Simulation summary

- monoclinic Al7GaN4P4 (Pm), 2 GPa: DFT (PBEsol) longest center-to-vertex distance in the P coordination polyhedron 2.437 Å, volumetric strain -1.637 %
- monoclinic W2Mo2GeSi7 (Pm): DFT (LDA) (remark: doubtful: it includes the strain energy of another functional's geometry) heat of formation -0.5 eV/atom
- Ge2Si3C3Sn2 (P3m1): rev-vdW-DF2 average volume per atom 17 Å3/atom
- tetragonal LiCoSn4 (I4/mcm): DFT (PBE) computed lowest unoccupied minus highest occupied band energy on the Brillouin-zone sampling grid (can exceed the band gap, 0 if smaller than 0.1 eV) 0.00 eV
- rhombohedral Nb5C2N3 (R-3m), (10-10) biaxial strain, ε∥ = +1%, ε⊥ = 0: DFT (PBE) E_strained − E_unstrained 4.411 meV atom⁻¹, avg. in-plane stress (+ = tension) 6.519 GPa
- wurtzite GaP (P63mc), +0.8% biaxial strain in the (10-10) plane: DFT (PBEsol) (remark: doubtful) conduction-band effective mass 0.18 mₑ; vs measured: unstrained GaP (F-43m): electron mass 0.34 m_e (minimum on [100] axis, liquid-helium temperature)
- cubic BaSnO3 (Pm-3m), 8 GPa: rigid-ion Morse (force field) average volume per atom 13 Å3/atom; vs measured: BaSnO3 (Pm-3m) at ambient pressure: volume 13.87 Å³/atom (diffraction)
- rhombohedral BaSr3F8 (R-3m), (0001) biaxial strain, ε∥ = +1%, ε⊥ = 0: WC computed direct gap Eg,dir 6.879 eV